Calculated properties

In the lab, BaFBr (P4/nmm) shows a density of 4.96 g/cm³ (291 K) and a = 4.508, c = 7.441 Å (diffraction).
Q: What does DFT-PBEsol give for matlockite-type BaFBr in P4/nmm?
A: The density is 5.290 g/cm^3, the mean nearest-neighbor separation is 2.894 Å, the lattice parameter along the a axis is 4.474 Å, the c-axis length is 7.410 Å and the mean Br–neighbor distance (18 nearest neighbors) is 3.775 Å.

Q: What does DFT-HSE06 give for a sheet of BN (two layers, turned 180°, N over B) (remark: doubtful: the step to a band edge, which was taken from another method's bands, may not hold here)?
A: The calculated min. direct gap is 6.091 eV.

Q: What does DFT (LDA) give for a sheet of CdI2 (two layers, parallel, I over I)?
A: The bilayer E_bind per unit area is 0.072 J/m².

Task: estimate the PET-OMat-S (machine-learned potential) result for ordered Zr0.5Ti0.5CrN2 in #123 (1/1 superlattice).
Answer: heat of formation -1.06 eV atom⁻¹

Q: What does DFT-PBE give for tetragonal tungsten disilicide in #139?
A: The D(E) averaged from about 0.4 eV below to about 0.4 eV above EF is 0.140 states/eV per atom.

Task: estimate the Stillinger-Weber (force field) result for ordered Cd0.75Hg0.25Se0.25S0.25Te0.5 in #156 (2/2 superlattice).
Answer: atomic volume 29.9 A^3/atom

Q: What does DFT-HSE06 give for ordered Ga0.5Al0.5As in #156?
A: The calculated electronic band gap is 1.62 eV.

Q: What does DFT (LDA) give for a 2D form of PtSSe (2L, parallel orientation, Se eclipsing Se) (remark: doubtful)?
A: The E_vac − E_CBM is 5.58 eV.

Q: What does WC give for AgSn in R-3m?
A: The D(E) averaged from about 0.4 eV below to about 0.4 eV above EF is 0.324 states/eV per atom.

Q: What does DFT-r2SCAN give for strontium digallide in #141?
A: The atomic volume is 25.1 A^3/atom.

Q: What does DFT-r2SCAN give for Al2MnNi in P4/mmm?
A: The D(E) averaged from about 0.4 eV below to about 0.4 eV above EF is 0.447 states/eV per atom, the spin polarization around the Fermi energy is 2.39 % and the maximum site-projected spin moment is 2.727 μB.

Experiment gives ThAg2 (P6/mmm) a volume of 22.65 Å³/atom (diffraction).
Task: estimate the PET-OMat-S (machine-learned potential) result for ThAg2 in #191.
Answer: atomic volume 23.2 A^3/atom

Q: What does DFT-PBE give for TaTiNb2Re4 in #11 (2/2 superlattice)?
A: The atomic volume is 16.1 A^3/atom.

Q: What does DFT-PBEsol give for InGa2AsSb2 in #156?
A: The calculated electronic band gap is 0.00 eV.

Task: estimate the HSE06@PBE result for NaAgAu2O2 in #67 (1/1 superlattice).
Answer: calculated electronic band gap 2.24 eV

Q: What does PBE+D3(BJ) give for a sheet of Sb2SeTe2 (two layers, turned 180°, Se over Te)?
A: The bilayer E_bind per unit area is 0.236 J/m².